Simulation summary

Compound & Space group & System & Functional & Remark & Result & experiment \\
\hline
In$_4$Sb$_3$N & P-43m & - & DFT-PBE & - & N(E) within ~0.2 eV of E$_F$ 0.389 states/eV per atom & - \\
CaCu5-type Ni$_5$La & P6/mmm & at 8 GPa & vdW-DF & - & N(E) within ~0.2 eV of E$_F$ 1.186 states/eV per atom & - \\
La2Mn2I & P-6m2 & +1.5% shear strain between [1-100] and [0001] & DFT (LDA) & - & N(E) within ~0.2 eV of E$_F$ 1.018 states/eV per atom; elastic strain energy 0.620 meV per atom; stress in shear 0.558 GPa & - \\
CdSiAsCl & P3m1 & - & vdW-DF-C09 & doubtful & N(E) within ~0.2 eV of E$_F$ 0.225 states/eV per atom & - \\
Fe3Si & Pm-3m & - & vdW-DF-C09 & - & N(E) within ~0.2 eV of E$_F$ 0.869 states/eV per atom; avg. Fermi velocity v$_F$ 2.192 10⁵ m/s; degree of spin polarisation around E$_F$ -54.48 %; Hill-averaged shear modulus G$_H$ 65.36 GPa; polycrystalline Young's modulus (Hill) 179.3 GPa; single-crystal elastic constant C11 269.2 GPa & Fe3Si (Fm-3m): shear modulus 88 GPa (experimental value quoted from Rausch and Kayser), Young's modulus 203.07 GPa \\
V$_2$S$_2$SeTe & P3m1 & - & DFT-PBE & - & N(E) within ~0.2 eV of E$_F$ 0.361 states/eV per atom; degree of spin polarisation around E$_F$ -45.14 %; maximum local spin moment 1.076 μ_B & - \\
Pd$_2$CoHf$_3$Ge$_3$ & Amm2 & +2.25% shear strain between [010] and [100] & DFT-PBE & - & N(E) within ~0.2 eV of E$_F$ 0.590 states/eV per atom; elastic strain energy 2.348 meV per atom; stress in shear 2.021 GPa & - \\
NiTi$_2$TaSi$_4$ & Pm & - & DFT-PBEsol & doubtful: the average over energy may be far from the value at the Fermi level itself, and can even change the other way & N(E) within ~0.2 eV of E$_F$ 0.510 states/eV per atom & - \\
hcp Lu & - & - & DFT-r2SCAN & - & N(E) within ~0.2 eV of E$_F$ 1.653 states/eV per atom; avg. Fermi velocity v$_F$ 3.057 10⁵ m/s & - \\
Al$_2$Ni$_2$CoNb & Amm2 & - & DFT-PBEsol & - & N(E) within ~0.2 eV of E$_F$ 0.571 states/eV per atom & - \\
Se & Pm-3m & - & DFT (LDA) & - & N(E) within ~0.2 eV of E$_F$ 0.481 states/eV per atom; avg. Fermi velocity v$_F$ 16.39 10⁵ m/s & - \\
Li2Mg3As2Te & P4/mmm & - & DFT (LDA) & - & N(E) within ~0.2 eV of E$_F$ 0.257 states/eV per atom & - \\
GeSi$_7$ & R3 & - & rev-vdW-DF2 & doubtful & N(E) within ~0.2 eV of E$_F$ 0.105 states/eV per atom & - \\
Ni$_2$SrAs$_2$ & P4/nmm & - & DFT-PBEsol & - & N(E) within ~0.2 eV of E$_F$ 0.634 states/eV per atom & - \\
PtCu & Cmmm & on the lattice of NiCu & DFT (LDA) & - & N(E) within ~0.2 eV of E$_F$ 0.331 states/eV per atom; avg. Fermi velocity v$_F$ 9.087 10⁵ m/s & - \\
AuRuGe$_2$ & Pmn2$_1$ & - & DFT-PBEsol & - & N(E) within ~0.2 eV of E$_F$ 0.328 states/eV per atom & - \\
V$_3$B$_4$ & Immm & - & DFT (LDA) & - & N(E) within ~0.2 eV of E$_F$ 0.390 states/eV per atom & - \\
Zr$_3$Ta$_2$CN$_4$ & Amm2 & - & DFT-PBEsol & - & N(E) within ~0.2 eV of E$_F$ 0.457 states/eV per atom & - \\
eta2-CuAl & - & +4.5% uniaxial strain along [001], other dimensions held & DFT-PBE & - & N(E) within ~0.2 eV of E$_F$ 0.222 states/eV per atom; elastic strain energy 15.92 meV per atom; applied uniaxial stress (σ > 0 for tension) 7.620 GPa & - \\
Ga$_2$La & P6/mmm & - & DFT (LDA) & - & N(E) within ~0.2 eV of E$_F$ 0.581 states/eV per atom; avg. Fermi velocity v$_F$ 4.396 10⁵ m/s & - \\
Ru$_3$Mo & P-6m2 & -1.5% uniaxial strain along [11-20] & DFT-PBE & - & N(E) within ~0.2 eV of E$_F$ 0.977 states/eV per atom; avg. Fermi velocity v$_F$ 4.663 10⁵ m/s; elastic strain energy 4.011 meV per atom; applied uniaxial stress (σ > 0 for tension) -5.783 GPa & - \\
RuPd$_3$Pt$_2$Si$_3$ & Pm & -2.25% uniaxial strain along [100], other dimensions held & vdW-DF & - & N(E) within ~0.2 eV of E$_F$ 0.391 states/eV per atom & - \\
CuMg$_2$GeO$_4$ & Cm & - & DFT-r2SCAN & - & N(E) within ~0.2 eV of E$_F$ 0.324 states/eV per atom & - \\
AlYScN$_3$ & P3m1 & on the lattice of ScInAlN3 & DFT (LDA) & - & N(E) within ~0.2 eV of E$_F$ 0.011 states/eV per atom & - \\